Simulation summary

Au2GaSiSr (space group P4/nmm) / r2SCAN / atomic volume 21.2 Å³ per atom
KAlGe (space group P4/nmm) / r2SCAN / r2SCAN resistivity of a square wire of width 8 nm at 300 K 99.3 μΩ cm
gallium oxyhydroxide (space group P21/m) / r2SCAN+rVV10 / E_f -1.75 eV/atom [experimental value: GaO(OH) (Pnma): formation enthalpy -705.1 kJ/mol (powder, from solubility measurements and heat-capacity entropy)]
KLaNb4O12 (space group Amm2) / HSE06 / calculated E_gap 3.45 eV